Computed values

## In₂GaAlSe₆ (P6̄m2, #187)
HSE06 results
calculated electronic band gap: 0.00 eV

## ordered In₀.₆Al₀.₄P (I4̄m2, #119)
GGA-PBE results
calculated electronic band gap: 1.31 eV
measured: In0.6Al0.4P (alloy, P63mc): band gap = 2.23 eV (nanostructure, 300 K, photoluminescence)

## In₈TeSeS₆ (Cm, #8), under biaxial strain of -1.5% in the (010) plane, other dimensions fixed
r²SCAN results
calculated electronic band gap: 1.53 eV

## Na₂O (Fm3̄m, #225)
GW (G0W0 from LDA) results
calculated electronic band gap: 4.07 eV

## Zn2Cd3Sn3O8 (P4mm)
vdW-DF-cx results
calculated electronic band gap: 0.00 eV

## NaGdO₂ (I4₁/amd, #141), under biaxial strain of +3% in the (001) plane
r2SCAN0 results
calculated electronic band gap: 6.13 eV

## 2H-SiC, under biaxial strain of -2% in the (112̄0) plane
GW (G0W0 from PBE) results
calculated electronic band gap: 3.02 eV
measured: unstrained SiC (2H, P63mc): band gap = 3.2 eV

## Hg5S3SeTe (R3m), -3% biaxial strain in the (0001) plane
GGA-PBEsol results
calculated electronic band gap: 0.00 eV